First-principles data

Compound; Symmetry; Case; Theory; Result; lab value
orthorhombic strontium zincate; Cmcm, orthorhombic; -; DFT (r2SCAN); volume 13.8 Å³/atom; SrZnO2 (Pnma): volume = 13.90 Å³/atom (diffraction)
monoclinic KCu3Se2; C2/m, monoclinic; neutral Se-site vacancy (6-fold site), simulation box of 36 atoms; revPBE0; "calculated widest band gap in the vicinity of the Fermi level 2.150 eV; calculated electronic gap between occupied and empty levels 2.150 eV"; -
cubic CrCo2Ge; Fm-3m, cubic; (110) surface, 4.0 Å thick; PBEsol+DMFT; calculated E_g 0.00 eV; -
Zr6TiC7; C2/m; Sc substituting for Zr (site 1 of 3), 1 in 18; r2SCAN+SOC; density of electronic states g(E) within roughly 0.4 eV on either side of the Fermi level 0.157 states/eV per atom; -